## B1 ClNa
DFT-PBEsol results
density: 2.217 g cm⁻³
mean NN distance: 2.797 Å
cell parameter a: 5.595 Å
Cl-site bond length averaged over the 6 nearest neighbours: 2.797 Å
experiment: density = 2.16 g/cm³ (face-centred cubic), a = 5.64 Å

## CuLiO₂ (C2/m)
DFT-PBEsol results
volume: 9.3 Å^3/atom

## C₂HfTa (P4/nmm)
MACE-MPA-0 (machine-learned potential) results
volume: 11.8 Å^3/atom

## ZrC2 (P6/mmm)
DFT (LDA) results
D(E) averaged from about 0.2 eV below to about 0.2 eV above EF: 0.277 states/eV per atom
mean carrier speed at the Fermi energy: 8.935 10⁵ m/s

## sphalerite-type CdTe, under an applied pressure of 1 GPa
DFT-PBEsol results
volume: 33.5 Å^3/atom
experiment: CdTe (F-43m) at ambient pressure: volume = 34.01 Å³/atom (diffraction)

## spinel CdIn₂S₄
DFT (LDA) results
calculated energy gap: 0.94 eV
experiment: band gap = 2.3 eV (spinel)

## α-Zr, +2% equibiaxial strain in (0001)
DFT-r2SCAN results
basal-plane ρλ: 15.96 10⁻¹⁶ Ω m²
ρλ along the c-axis: 12.66 10⁻¹⁶ Ω m²
energy difference ΔE with respect to the unstrained lattice: 9.702 meV atom⁻¹
half-trace of the in-plane stress tensor (compression negative): 3.184 GPa

## cubic GaSb, under uniaxial strain of +2% in the [001] direction
DFT-PBEsol results
calculated energy gap: 0.00 eV
experiment: unstrained GaSb (cubic, F-43m): band gap = 0.7 eV (300 K)